Computed values

GeSiB$_5$ in #5 by r2SCAN+rVV10 → atomic volume 10.7 A^3/atom
Er$_3$Fe$_2$C$_3$ in #62 by DFT-r2SCAN → atomic volume 15.0 A^3/atom
CdAs$_2$ in #98 by r2SCAN+rVV10 → atomic volume 24.9 A^3/atom
Fr4SeCl2 in Cmmm by r2SCAN+rVV10 → atomic volume 50.4 A^3/atom
Sr$_3$Ca$_2$YAlSn$_5$O$_{18}$ in #11 by HSEsol → atomic volume 12.0 A^3/atom
ZnBe$_3$Se$_4$ in #160 by DFT-HSE06 → atomic volume 18.5 A^3/atom
ZnBe$_2$Se$_3$ in #44 by DFT-r2SCAN → atomic volume 18.9 A^3/atom
BeB$_2$O$_4$ in #9 by DFT-r2SCAN → atomic volume 7.1 A^3/atom
BaCu$_2$O$_4$ in #69 by r2SCAN+U → atomic volume 15.7 A^3/atom
CaN₂Sn in R-3m by r2SCAN+rVV10 → atomic volume 13.0 A^3/atom
Cu$_{12}$Ti$_4$SiO$_{16}$ in #197 by DFT-HSE06 → atomic volume 19.6 A^3/atom
Zr$_3$N$_4$ in #63 by DFT-r2SCAN → atomic volume 12.3 A^3/atom; vs observed: Zr3N4 (I-43d): volume = 10.94 Å³/atom (diffraction)